Calculated properties

DFT (r2SCAN) predicts that PrMnSi (space group P4/nmm) (remark: 4f moments left out) has a largest atomic moment of 3.74 μB, a magnetisation of 0.12 T, a size of the spin polarisation at Fermi level of 13 % and a lead of parallel spins over the best other order of -143 meV per magnetic atom. As measured, PrMnSi (Pmmn) has an ordered moment of 2.86 μB (for Mn, 2 K, neutron powder diffraction).
r2SCAN+U gives LiMo2O4 (space group Imma) a largest atomic moment of 1.68 μB, a magnetisation of 0.00 T and a lead of parallel spins over the best other order of -104 meV per magnetic atom.
r2SCAN+U gives Na2CoP2O7 (space group P-421m) a largest atomic moment of 2.53 μB, a magnetisation of 0.00 T and a lead of parallel spins over the best other order of -4 meV per magnetic atom.
DFT (r2SCAN) gives CsCl-type GdZn a largest atomic moment of 7.30 μB, a magnetisation of 1.96 T, a size of the spin polarisation at Fermi level of 13 % and a lead of parallel spins over the best other order of 36 meV per magnetic atom. As measured, it has a saturation moment per atom of 3.35 μB (CsCl type).
DFT (r2SCAN) predicts that MnNi14Al (space group P4/mmm) has a largest atomic moment of 3.51 μB, a magnetisation of 0.83 T, a size of the spin polarisation at Fermi level of 70 % and a lead of parallel spins over the best other order of 17 meV per magnetic atom.
r2SCAN+U predicts that Ca12BiFe4Al3Zr8Si4O48 (space group C2) has a largest atomic moment of 3.78 μB, a magnetisation of 0.00 T and a lead of parallel spins over the best other order of -8 meV per magnetic atom.
DFT (r2SCAN) predicts that MnIrAl2 (space group P4/mmm) has a largest atomic moment of 2.91 μB, a magnetisation of 0.57 T, a size of the spin polarisation at Fermi level of 24 % and a lead of parallel spins over the best other order of 22 meV per magnetic atom.
r2SCAN+rVV10 predicts that Y3BiO (space group Pm-3m) (remark: the magnetic order is undecided) has a largest atomic moment of 0.08 μB, a magnetisation of 0.09 T and a size of the spin polarisation at Fermi level of 3 %.
DFT (r2SCAN) gives VRh (space group Cmmm) (remark: the magnetic order is undecided) a largest atomic moment of 0.52 μB, a magnetisation of 0.00 T, a size of the spin polarisation at Fermi level of 0.00 % and a lead of parallel spins over the best other order of -4 meV per magnetic atom.
DFT (r2SCAN) predicts that CuAl24B7N32 (space group P1) (remark: the magnetic order is undecided) has a largest atomic moment of 0.63 μB, a magnetisation of 0.04 T and a lead of parallel spins over the best other order of 0.0 meV per magnetic atom.
DFT (r2SCAN) predicts that CaLaN (space group P4/nmm) (remark: the magnetic order is undecided) has a largest atomic moment of 0.04 μB, a magnetisation of 0.05 T and a size of the spin polarisation at Fermi level of 15 %.
DFT (r2SCAN) gives Sr3CaIr2O9 (space group P21/c) (remark: the magnetic order is undecided) a largest atomic moment of 0.82 μB, a magnetisation of 0.24 T, a size of the spin polarisation at Fermi level of 100 % and a lead of parallel spins over the best other order of 2 meV per magnetic atom.